Compound  Space group  Case  Method  Remark  Result  measured
ordered AlP0.2Sb0.8  Cm, monoclinic  As incorporated on the P sublattice, 1 out of 5  DFT-HSE06  -  computed width of the largest electronic gap close to EF 1.390 eV; computed occupied-unoccupied gap 1.390 eV  -
PbSnO3  R-3, rhombohedral  Al incorporated on the Sn sublattice, 1 out of 8  DFT-HSE06  -  computed width of the largest electronic gap close to EF 4.060 eV; computed occupied-unoccupied gap 0.000 eV  undoped PbSnO3 (Fd-3m): band gap = 2.8 eV (powder, UV-vis diffuse reflectance)
Sr2BN2F  Pnma  Al substituting for B, 25% Al  DD-r2SCANH  -  computed width of the largest electronic gap close to EF 3.939 eV; computed occupied-unoccupied gap 3.939 eV  -
gamma-Ni2SiO4  -  Li incorporated on the Ni sublattice, 1 out of 8  DFT-PBEsol  doubtful: the moment doesn't fit the electron count, so bands are partly filled on this k-mesh  computed width of the largest electronic gap close to EF 0.373 eV; computed occupied-unoccupied gap 0.000 eV  -
ordered Hg0.5Zn0.5Se  P1, triclinic  neutral Zn-on-Hg antisite (site 1 of 2), 32-site supercell  DFT-HSE06  -  computed width of the largest electronic gap close to EF 0.991 eV; computed occupied-unoccupied gap 0.991 eV  -
Al8NP7  P-4m2, tetragonal  neutral interstitial O atom, 64-site supercell  DD-RSH-CAM  -  computed width of the largest electronic gap close to EF 1.906 eV; computed occupied-unoccupied gap 1.906 eV  -
BaFeS2O8  P-3, trigonal  -  DFT-HSE06  doubtful  computed width of the largest electronic gap close to EF 3.895 eV  -
BaScAsO5  C2/c  neutral Sc vacancy, 32-atom cell  vdW-DF2  doubtful  computed width of the largest electronic gap close to EF 2.422 eV  -
MgZn3SSe3  Cm  Au substituting for Mg, 1 in 4  DFT-r2SCAN  -  computed width of the largest electronic gap close to EF 1.693 eV; computed occupied-unoccupied gap 0.000 eV  -
Be2SnGeP4  I-4  -  DD-r2SCANH  -  computed width of the largest electronic gap close to EF 1.625 eV; computed occupied-unoccupied gap 1.625 eV  -
AlB4N5  I-4  neutral Al-on-B antisite, 30-atom cell  DD-RSH-CAM  -  computed width of the largest electronic gap close to EF 5.938 eV; computed occupied-unoccupied gap 5.938 eV  -
Sc2GaAl2N5  R-3m, rhombohedral  Sn incorporated on the Ga sublattice, 1 out of 4  DFT-HSE06  -  computed width of the largest electronic gap close to EF 2.293 eV; computed occupied-unoccupied gap 0.000 eV  -